Calculated properties

We ran PBEsol on Ni4Lu3YSb4 in P-43m and found that its E_f is -0.91 eV/atom.

We ran r2SCAN on B6PN5 in P31m (remark: doubtful: it includes the strain energy of another functional's geometry) and found that its E_f is -0.82 eV/atom.

We ran r²SCAN+rVV10 on orthorhombic platinum monosilicide in Pnma (remark: doubtful: it includes the strain energy of another functional's geometry) and found that its E_f is -0.70 eV/atom. In experiments on it, the formation enthalpy is -120 kJ/mol (298.15 K).

We ran vdW-DF-cx on InNa5Se4 in P2_1/m and found that its E_f is -1.06 eV/atom.

We ran r2SCAN on MoSeTe in P63mc (remark: doubtful: it includes the strain energy of another functional's geometry) and found that its E_f is -0.48 eV/atom.

When HfZrSn2S8 in Pm is calculated with LDA (remark: doubtful: it includes the strain energy of another functional's geometry), the E_f is -1.07 eV/atom.

We ran PET-OMAD-S (machine-learned potential) on TiTaSi4 in C2/m and found that its E_f is -0.55 eV/atom.

We ran PET-MAD-S 1.6+D3(BJ) (machine-learned potential) on BiSbSeSTe in P2/m and found that its E_f is -0.29 eV/atom.

When NiCoFe2 in P4/mmm is calculated with PBE, the E_f is 0.00 eV/atom.

We ran MACE-MPA-0+D3(BJ) (machine-learned potential) on InLu2GaO6 in R3 and found that its E_f is -2.89 eV/atom.

When MoSiC2 in R3m is calculated with PBE, the E_f is 0.25 eV/atom.

We ran PBE on Al2SbP in Cm and found that its E_f is -0.35 eV/atom.